GaSbP6 in R3m (-2% biaxial strain in the (0001) plane) was studied in PBEsol, where its ε_⊥ (normal to the (0001) plane) equals 2.913 %.

Within PET-OMAD-S+D3(BJ) (machine-learned potential), cuprite-type Ag2O is found to have a mean atomic volume of 17 Å³ per atom. Experimentally, Ag2O (Pn-3m) has a volume of 17.50 Å³/atom (diffraction).